Simulation summary

[HSE12s] K2NiF4-type strontium orthotitanate: computed maximum bandgap in the neighbourhood of the Fermi energy = 3.829 eV, computed occupied-unoccupied gap = 3.829 eV [measured: band gap 3.33 eV (Ruddlesden-Popper n=1 layered perovskite, tetragonal, powder, UV-Vis diffuse reflectance)]
[PBEsol] Cs2CaCdI6 [P-3m1], (10-10) surface, 14.3 Å film: CBM depth below vacuum = 3.02 eV
[HSE06] Rh4TiHf5 (110) [P4/mmm], 9.2 Å thick: WF = 4.03 eV
[r2SCAN] CuZn3Mg2Sr2Si4 [Cm]: average DOS within approximately ±0.4 eV of the Fermi level = 0.266 states/eV per atom, energy of mixing ΔE_mix (reference states: SrMgZn2Si2 and SrMgCu2Si2, both in space group P-3m1) = 2.262 meV atom⁻¹